Calculated properties

| compound | space group | system | theory | remark | result | observed |
|---|---|---|---|---|---|---|
| V₃S₂Te₄ | P3m1, no. 156 | no spin | rev-vdW-DF2 | - | calculated band gap 0.0 eV | - |
| Nb₆MoPd | I4/mmm, no. 139 | -0.5% biaxial strain in the (110) plane | DFT-r2SCAN | - | lattice constant a 4.597 Å; lattice constant c 13.03 Å; density 9.162 g/cm³; mean distance to the nearest neighbour 2.807 Å; shortest distance from Pd to its first shell of neighbours 2.806 Å; longest distance from Pd to its first shell of neighbours 2.806 Å | - |
| Nb₂Se₃ | P2₁/m, no. 11 | +3% shear strain between [001] and [010] | DFT-PBEsol | - | density of states within about 0.2 eV of the Fermi level 0.441 states/eV per atom; energy relative to the unstrained cell 3.033 meV/atom; shear stress 1.653 GPa | - |
| Co₄IrNiAl₆ | P4mm, no. 99 | - | DFT-PBEsol | - | magnetic moment 0.0 μB/atom | - |
| Hg₂Cd₃S₃Se₂ | Imm2, no. 44 | - | MACE-MPA-0 (machine-learned potential) | - | lowest optical phonon at the zone centre (negative if imaginary) 21.67 cm⁻¹ | - |
| tetragonal WO₃ | P4/ncc, no. 130 | +1.5% uniaxial strain along [001] | DFT-PBEsol | doubtful: the reference from which the result counts may be unsound | mean transverse strain -1.502 % | - |
| Au₃Cd | I4/mmm, no. 139 | +2% uniaxial strain along [110] | DFT-PBEsol | - | volume 18 Å³/atom | unstrained Au3Cd (P4/mmm): volume = 17.46 Å³/atom (diffraction) |
| C₄H₆N₂O₂Ge | Pmmn, no. 59 | - | rVV10 | - | volume 11 Å³/atom | - |
| KLiCrO₄ | I-4, no. 82 | +1% biaxial strain in the (001) plane | r²SCAN+rVV10 | doubtful | hole mass (harmonic mean over directions) 6.080 m_e | - |
| ReNCl | P4/nmm, no. 129 | - | DFT-r2SCAN | - | calculated band gap 0.0 eV | - |
| BaTiO3 | Pm-3m | on the lattice of BaTaO3 | DFT-PBEsol | - | calculated smallest direct gap 1.796 eV | unstrained BaTiO3 (Pm-3m): band gap = 3.41 eV (thermal gap from high-temperature equilibrium conductivity (above 600 C), conductivity minimum vs PO2) |
| Ti₃Ni₂Cu | P-3m1, no. 164 | - | EAM (force field) | without LO-TO splitting | highest zone-center phonon 271 cm-1 | - |
| VNbCo6 | P-6m2 | - | r²SCAN-L | doubtful: it includes the strain energy of another functional's geometry | formation energy -0.1 eV/atom | - |
| HgScAlSe₂Te₂ | C2, no. 5 | - | DFT-HSE06 | - | calculated smallest direct gap 1.964 eV | - |
| Fe2Si | P-3m1 | +1.6% uniaxial strain along [0001], other dimensions held | DFT-HSE06 | - | density of states within about 0.2 eV of the Fermi level 0.337 states/eV per atom; spin polarisation near the Fermi level -25.50 %; largest spin moment on one atom 2.993 μB | - |
| AgAl₂AsSe₂ | I-4m2, no. 119 | - | DFT-HSE06 | - | volume 24 Å³/atom | - |